Formula & Space group & Case & Functional & Remark & Result & experiment \\
\hline
ordered InGa₀.₅Al₀.₅O₃ & P6̄m2 & external pressure of 3 GPa & GW (G0W0@PBE) & - & calculated electronic band gap 3.2 eV & - \\
CoCuGeSi & Pm & - & PBEsol & - & shortest Ge–X distance (X in the first shell) 2.311 Å; longest Ge–neighbour distance in the first coordination sphere 2.760 Å & - \\
ordered InTe₀.₁₂₅S₀.₃₇₅Se₀.₅ & P3m1 & +2% uniaxial strain parallel to [11̄00] & r2SCAN+D3(BJ) & - & elastic strain energy 2.163 meV/atom; longitudinal stress in uniaxial tension (+) or compression (−) 1.207 GPa & - \\
TiMoSe3Te & - & sheet & PBEsol & doubtful & WF 5.5 eV & - \\
CoFeNiPt & Pmmm & -1.5% uniaxial strain parallel to [010] & PBEsol & - & net magnetization 1.4 μB per atom & unstrained CoFeNiPt (alloy, Fm-3m): saturation moment per atom 1.452 μB (50 K, isothermal magnetization) \\
MoS₄V & - & freestanding sheet & PW91 & - & density of states within about 0.2 eV of the Fermi energy 0.525 states/eV per atom & - \\
ordered Hf₀.₅Zr₀.₅Si₀.₅Ge₀.₅Te₄ & - & freestanding sheet & revPBE & doubtful & ionisation energy 4.6 eV & - \\
Sb₂Te₃ & R3̄m & -1.5% (0001) biaxial strain & LDA & without LO-TO splitting & highest-frequency Γ mode without LO–TO splitting 171 cm^-1 & unstrained Sb2Te3 (rhombohedral, R-3m): highest zone-centre phonon 165 cm⁻¹ (Raman spectroscopy) \\
Co₃Cu₃Pt₂ & P4mm & strained +5.4% in shear between [001] and [110] & LAK & - & density of states within about 0.2 eV of the Fermi energy 0.494 states/eV per atom; spin polarization ratio near the Fermi energy -57.75 %; maximum spin magnetic moment on a single atom 2.126 μB & - \\
Al₃Ni & R3̄m & +0.75% (0001) biaxial strain & PBEsol & - & cell length a 2.837 Å; c-axis lattice parameter 24.67 Å; ρ 4.045 g/cm³; average distance from each atom to its closest neighbor 2.538 Å; shortest Al–X distance (X in the first shell) 2.442 Å; longest Al–neighbour distance in the first coordination sphere 2.837 Å & unstrained Al3Ni (Pnma): density 4 g/cm³ \\
ordered GaAl₀.₅In₀.₅O₃ & R3 & - & PBE & without LO-TO splitting & highest-frequency Γ mode without LO–TO splitting 645 cm^-1 & - \\
ordered Mg₀.₂Hg₀.₈O & R3m & - & MACE-MPA-0 (machine-learned potential) & without LO-TO splitting & highest-frequency Γ mode without LO–TO splitting 543 cm^-1 & - \\
Cs2SrCo2F8 & R-3m & - & r²SCAN & - & maximum spin magnetic moment on a single atom 2.700 μB & - \\
S₄Se₂Sn₂Ti & P3̄m1 & +1.6% (0001) biaxial strain & PBE+D3(BJ) & - & elastic strain energy 4.761 meV/atom; average in-plane stress (tensile positive) 2.171 GPa & - \\
PtS₈SnZr₂ & - & freestanding sheet, keeping the Zr₂SnPtSe₈ lattice & LDA & - & average distance from each atom to its closest neighbor 2.455 Å; thickness between the outermost atoms 2.839 Å; average distance from the S site to its 3 nearest neighbors 2.529 Å & - \\
GeIr₃LaSi & P6/mmm & -3% (0001) biaxial strain & PBE & - & calculated electronic band gap 0.0 eV & - \\
Ta & I4/mmm & - & PBE & - & calculated electronic band gap 0.0 eV & Ta (phase not stated): band gap 0 eV (a metal, no gap) \\
Li₅O₅Sb & C2/m & - & vdW-DF-cx & - & V/N 10 Å³/atom & volume 9.64 Å³/atom (diffraction) \\
Bi₂Pd & I4/mmm & -3.6% uniaxial strain parallel to [110] & LDA & doubtful & elastic strain energy 5.908 meV/atom & - \\
V3Mn3Sn2 & Pm & at 7.5 GPa & LDA & doubtful & V/N 13 Å³/atom & - \\
NaInO2 & R-3m & - & GLLB-SC & - & CBM effective mass 0.37 m_e & - \\
C₄HfNbTa₂ & I4/mmm & +2.25% (110) biaxial strain & LDA & - & density of states within about 0.2 eV of the Fermi energy 0.308 states/eV per atom & - \\
CaMgW2Se8 & I-4 & - & PET-OMAD-S (machine-learned potential) & - & V/N 26 Å³/atom & - \\
BaSrRu2O6 & Imm2 & - & PBE & - & density of states within about 0.2 eV of the Fermi energy 0.405 states/eV per atom; spin polarization ratio near the Fermi energy -38.71 %; maximum spin magnetic moment on a single atom 1.025 μB & - \\